tetragonal CoGa3 [P4/mmm]; vdW-DF-C09; N(E) within ~0.2 eV of E_F: 0.509 states/eV per atom; ⟨v_F⟩: 5.917 10⁵ m/s
cubic Ca3GeP [Pm-3m]; GGA-PBE; N(E) within ~0.2 eV of E_F: 0.919 states/eV per atom
cubic SrAl2 [Fd-3m], cell parameters taken from LaAl2; vdW-DF2; N(E) within ~0.2 eV of E_F: 0.468 states/eV per atom
Pt [Fm-3m], +2.4% biaxial strain in the (001) plane, other dimensions held; DFT-LDA; N(E) within ~0.2 eV of E_F: 1.857 states/eV per atom; ⟨v_F⟩: 4.160 10⁵ m/s; directionally averaged bare plasma frequency: 8.578 eV; in-plane Drude plasma frequency: 8.573 eV; c-axis unscreened plasma energy: 8.589 eV; ρ × λ (directional average): 3.537 10⁻¹⁶ Ω m² [observed: unstrained Pt (Fm-3m): plasma energy = 5.1 eV; unstrained Pt (fcc, Fm-3m): plasma energy = 5.15 eV (optical)]
SrCuP [P63/mmc]; PW91; N(E) within ~0.2 eV of E_F: 0.112 states/eV per atom
trigonal diniobium carbide [P-3m1], under 3 GPa; r²SCAN; N(E) within ~0.2 eV of E_F: 0.339 states/eV per atom; ⟨v_F⟩: 3.456 10⁵ m/s; ρ × λ (directional average): 24.75 10⁻¹⁶ Ω m²; basal-plane ρλ: 26.09 10⁻¹⁶ Ω m²; out-of-plane (c-axis) ρλ product: 22.44 10⁻¹⁶ Ω m²
fcc Ir [Fm-3m], +1.5% biaxial strain in the (001) plane; DFT-LDA; N(E) within ~0.2 eV of E_F: 0.922 states/eV per atom; ⟨v_F⟩: 7.824 10⁵ m/s; directionally averaged bare plasma frequency: 10.65 eV; in-plane Drude plasma frequency: 10.71 eV; c-axis unscreened plasma energy: 10.55 eV; ρ × λ (directional average): 3.673 10⁻¹⁶ Ω m² [observed: Ir (Fm-3m): product of resistivity and mean free path = 3.8 10⁻¹⁶ Ω m² (film, 295 K, by Fuchs' model, Fuchs-Sondheimer fit of resistivity against thickness)]
HfZrC2 [I41/amd]; DFT-LDA; N(E) within ~0.2 eV of E_F: 0.144 states/eV per atom
cubic Hf3SiN4 [Pm-3m]; GGA-PBE; N(E) within ~0.2 eV of E_F: 0.275 states/eV per atom
L12 ScAl3 [Pm-3m]; GGA-PBE; N(E) within ~0.2 eV of E_F: 0.325 states/eV per atom; ⟨v_F⟩: 7.367 10⁵ m/s
cubic NbTiMo2 [Fm-3m]; LAK; N(E) within ~0.2 eV of E_F: 1.216 states/eV per atom; ⟨v_F⟩: 4.815 10⁵ m/s
hexagonal LiZnGe [P6_3mc]; GGA-PBEsol; N(E) within ~0.2 eV of E_F: 0.307 states/eV per atom; directionally averaged bare plasma frequency: 6.754 eV; in-plane Drude plasma frequency: 5.132 eV; c-axis unscreened plasma energy: 9.174 eV; ρ × λ (directional average): 11.03 10⁻¹⁶ Ω m²; basal-plane ρλ: 17.46 10⁻¹⁶ Ω m²
alpha-tin [Fd-3m], -1% isotropic strain within the (001) plane; PBEsol+D3(BJ); N(E) within ~0.2 eV of E_F: 0.062 states/eV per atom
tetragonal CuCd [P4/mmm], cell parameters taken from PdCd; DFT-LDA; N(E) within ~0.2 eV of E_F: 0.260 states/eV per atom
trigonal PtCuAl2 [P3m1]; optB88-vdW; N(E) within ~0.2 eV of E_F: 0.375 states/eV per atom
hexagonal TaVMoP3 [P-6]; PBE+rVV10L; N(E) within ~0.2 eV of E_F: 0.490 states/eV per atom
B2 LiMg; GGA-PBEsol; N(E) within ~0.2 eV of E_F: 0.413 states/eV per atom; directionally averaged bare plasma frequency: 7.031 eV; ρ × λ (directional average): 9.741 10⁻¹⁶ Ω m²
TaNb2C3 [P-3m1]; GGA-PBE; N(E) within ~0.2 eV of E_F: 0.344 states/eV per atom
fcc copper, (001)-plane biaxial strain: +1.6%, cell clamped out of plane; RPBE; N(E) within ~0.2 eV of E_F: 0.304 states/eV per atom; ⟨v_F⟩: 11.13 10⁵ m/s; directionally averaged bare plasma frequency: 8.859 eV; in-plane Drude plasma frequency: 8.866 eV; c-axis unscreened plasma energy: 8.843 eV; ρ × λ (directional average): 7.072 10⁻¹⁶ Ω m² [observed: unstrained Cu (Fm-3m): plasma energy = 9.3 eV (bulk), plasma energy = 9 eV (approximate, Drude plasma energy)]
fluorite-type nickel disilicide, shear strain of +1.5% between the [001] and [110] directions; GGA-PBEsol; N(E) within ~0.2 eV of E_F: 0.297 states/eV per atom; ⟨v_F⟩: 6.487 10⁵ m/s; directionally averaged bare plasma frequency: 5.511 eV; ρ × λ (directional average): 13.01 10⁻¹⁶ Ω m²; strain energy per atom: 0.674 meV/atom; shear stress: 1.143 GPa [observed: unstrained NiSi2 (Fm-3m): plasma energy = 4.6 eV]
Mo3Rh [P-6m2]; GGA-PBE; N(E) within ~0.2 eV of E_F: 0.999 states/eV per atom; ⟨v_F⟩: 3.940 10⁵ m/s
hexagonal Ti2AlB [P6_3/mmc]; WC; N(E) within ~0.2 eV of E_F: 0.688 states/eV per atom
hexagonal close-packed zinc, ε_[11-20] = +1.2%, uniaxial; GGA-PBE; N(E) within ~0.2 eV of E_F: 0.208 states/eV per atom; ⟨v_F⟩: 13.33 10⁵ m/s
rock-salt ScSb [Fm-3m]; DFT-LDA; N(E) within ~0.2 eV of E_F: 0.188 states/eV per atom; ⟨v_F⟩: 6.907 10⁵ m/s; directionally averaged bare plasma frequency: 3.160 eV; ρ × λ (directional average): 34.91 10⁻¹⁶ Ω m²
CsCl-type RhIn [Pm-3m]; GGA-PBEsol; N(E) within ~0.2 eV of E_F: 0.564 states/eV per atom; ⟨v_F⟩: 4.045 10⁵ m/s; directionally averaged bare plasma frequency: 4.979 eV; ρ × λ (directional average): 12.04 10⁻¹⁶ Ω m²
L10 PdZn [P4/mmm]; MS2; N(E) within ~0.2 eV of E_F: 0.206 states/eV per atom; ⟨v_F⟩: 10.70 10⁵ m/s
AlB2-type titanium diboride [P6/mmm], under 5 GPa; MS2; N(E) within ~0.2 eV of E_F: 0.126 states/eV per atom
L12 AuCu3, under 8 GPa; SCAN; N(E) within ~0.2 eV of E_F: 0.253 states/eV per atom
hcp cadmium, under 3 GPa; GGA-PBEsol; N(E) within ~0.2 eV of E_F: 0.215 states/eV per atom; ⟨v_F⟩: 14.25 10⁵ m/s
trigonal TiAg [P-3m1]; GGA-PBE; N(E) within ~0.2 eV of E_F: 0.868 states/eV per atom; ⟨v_F⟩: 2.412 10⁵ m/s
tetragonal Ge3C [P-4m2]; GGA-PBEsol; N(E) within ~0.2 eV of E_F: 0.110 states/eV per atom; G_H: 65.73 GPa; Young's modulus (Voigt–Reuss–Hill average): 162.2 GPa; elastic stiffness c11: 180.1 GPa; elastic stiffness c12: 54.88 GPa; elastic stiffness c13: 65.46 GPa
tetragonal ZrCu [P4/nmm]; AM05; N(E) within ~0.2 eV of E_F: 0.577 states/eV per atom; ⟨v_F⟩: 5.048 10⁵ m/s